Computed values

GGA-PBEsol run on trigonal Cs6OTe2 (space group P-3m1, trigonal) finished: effective mass of electrons = 0.30 m₀
RS-DDH run on AgAlTe2 (space group I-42d) finished: theoretical band gap Eg = 1.9 eV; vs expt.: band gap 2.3 eV
r²SCAN run on rhombohedral In2Ga3Al2As7 (space group R3m, rhombohedral) finished: hole eff. mass (directional harmonic avg.) = 0.170 m₀
GGA-PBEsol run on rhombohedral Ir4Fe (space group R-3m, rhombohedral) finished: lowest zone-centre optic mode frequency (negative when imaginary) = 69.47 cm-1
HSE run on orthorhombic Cs2AuAs (space group Cmcm, orthorhombic), at 8 GPa finished: theoretical band gap Eg = 1.0 eV
revTPSS run on NiCo2SiGe (space group P-6m2), at 3 GPa finished: theoretical band gap Eg = 0.0 eV
DFT-LDA run on orthorhombic GaB4N4Sb (space group Imm2, orthorhombic) finished: theoretical band gap Eg = 0.0 eV
r²SCAN run on monoclinic Sc3Hf2ZrP6 (space group C2/m, monoclinic) finished: calculated density = 5.797 g cm⁻³, mean nearest-neighbour distance = 2.628 Å, cell length a = 6.452 Å, b = 11.17 Å, lattice parameter c = 6.482 Å, lattice parameter β (conventional cell) = 109.4 degrees